Simulation summary

## SnGe8Si3 [Pmm2]
DFT-r2SCAN results
volume: 23 Å3/atom

## SrCu₂Ga₃ [P6/mmm]
vdW-DF3-opt1 results
volume: 17 Å3/atom

## IrCd2 [Fm-3m]
DFT-PBEsol results
remark: doubtful: two programs disagree under PBEsol
volume: 21 Å3/atom

## Li2TiI6 [R-3]
DFT (LDA) results
volume: 29 Å3/atom

## TiBr2 [R3m]
r²SCAN+rVV10 results
volume: 23 Å3/atom

## Li2O [P42/mnm]
DFT-HSE06 results
volume: 9 Å3/atom
observed: Li2O (Fm-3m): volume 8.22 Å³/atom (diffraction)

## Y₃Au₂Ag [P4/mmm]
DFT (LDA) results
volume: 21 Å3/atom

## Al4BAs5 [R3m]
PET-MAD-S 1.6 (machine-learned potential) results
volume: 21 Å3/atom

## CrIn₄ [Im3̄m]
DFT-r2SCAN results
volume: 24 Å3/atom

## Y₂CuAu [Fm3̄m]
DFT (LDA) results
volume: 21 Å3/atom

## vanadium diantimonide [I4/mcm], -2% biaxial strain in the (110) plane
DFT-r2SCAN results
volume: 19 Å3/atom
observed: unstrained VSb2 (I4/mcm): volume 20.18 Å³/atom (293 K, diffraction)

## epsilon-triiron nitride
DFT-HSE06 results
remark: doubtful
volume: 11 Å3/atom
observed: volume 10.58 Å³/atom (diffraction)

## Ba3SrPb2S8 [C2]
HISS results
volume: 30 Å3/atom

## VMoGe₄ [C2/m]
PET-OMAD-S (machine-learned potential) results
volume: 15 Å3/atom

## rock-salt MgSe [Fm-3m]
DFT (LDA) results
volume: 20 Å3/atom

## Sr₂Pt₂Cd [Immm]
PET-OMat-S (machine-learned potential) results
volume: 26 Å3/atom
observed: volume 24.86 Å³/atom (293 K, diffraction)